Computed values

[HSE06@PBE] Ge2SSe (space group P21/m, #11), ultrathin sheet, N = 2 layers: E_vac − E_VBM = 4.86 eV [observed: Ge2SSe (alloy, Pnma): ionisation energy = 5.6 eV (XPS)]
[DFT-PBEsol] MgTiO3, (0001) film, about 9 Å thick, with Sr for the outermost Mg: E_vac − E_VBM = 3.15 eV